## K2MgZrS4 in P2/m
DFT-PBE results
volume: 23.5 Å3/atom

## Cs3Sb7 in R3c
r²SCAN+rVV10 results
volume: 45.5 Å3/atom

## PtCoFeMn in F$\bar{4}$3m
DFT-r2SCAN results
volume: 13.4 Å3/atom

## BeCo$_{2}$Hf in Fm$\bar{3}$m
DFT-r2SCAN results
volume: 12.1 Å3/atom

## Zr$_{2}$BaF$_{10}$ in P2$_{1}$/c
PBE0 results
volume: 17.9 Å3/atom
measured: Zr2BaF10 (C2/c): volume 14.96 Å³/atom (diffraction)

## OsLaRa$_{2}$O$_{6}$ in P6$_{3}$mc
DFT-r2SCAN results
volume: 17.8 Å3/atom

## AgCsTe in I4/mmm
r²SCAN+rVV10 results
volume: 49.2 Å3/atom

## TlAuS2 in P4/mbm
HSEsol results
volume: 24.3 Å3/atom

## In$_{2}$SrS$_{4}$ in Fddd
DFT-r2SCAN results
volume: 26.3 Å3/atom
measured: volume 25.66 Å³/atom (diffraction)

## delafossite-type TaCuN$_{2}$, nonmagnetic calculation
DFT-r2SCAN results
volume: 12.4 Å3/atom
measured: TaCuN2 (R-3m): volume 12.38 Å³/atom (293 K, diffraction)

## YbCsBr$_{3}$ in Pm$\bar{3}$m
r²SCAN+rVV10 results
volume: 36.1 Å3/atom

## Li$_{6}$NBr$_{3}$ in I4/m
DFT-r2SCAN results
volume: 17.7 Å3/atom
measured: Li6NBr3 (Fm-3m): volume 17.59 Å³/atom (diffraction)

## GaNaCs$_{2}$H$_{6}$ in Fm$\bar{3}$m
DFT-PBEsol results
volume: 15.1 Å3/atom

## V$_{2}$Ag$_{6}$F$_{9}$ in P1
r²SCAN+U results
volume: 13.9 Å3/atom

## CoPdCl4 in P21/m
r²SCAN+U results
volume: 22.7 Å3/atom

## IrLuSi in Pnma
DFT-r2SCAN results
volume: 17.0 Å3/atom
measured: volume 16.97 Å³/atom (diffraction)

## LiSr$_{5}$Si$_{2}$Bi in Imm2
DFT-r2SCAN results
volume: 37.4 Å3/atom

## B-Nb2O5 in C2/c
DFT-HSE06 results
volume: 12.0 Å3/atom
measured: volume 11.91 Å³/atom (diffraction)

## Np$_{2}$Li$_{9}$N$_{8}$ in I4/mmm
DFT-r2SCAN results
volume: 12.1 Å3/atom

## TiZr$_{8}$ in Pmmm
DFT-r2SCAN results
volume: 22.5 Å3/atom

## Ni$_{4}$Ta$_{3}$ in I4/mmm
DFT-r2SCAN results
volume: 13.7 Å3/atom

## OsFeMnMgO$_{6}$ in R3
DFT-r2SCAN results
volume: 10.5 Å3/atom

## Bi$_{4}$Pt$_{3}$Nd$_{3}$ in R3m
DFT-r2SCAN results
volume: 28.0 Å3/atom

## LiSnF3 in R3m
DFT-r2SCAN results
volume: 13.4 Å3/atom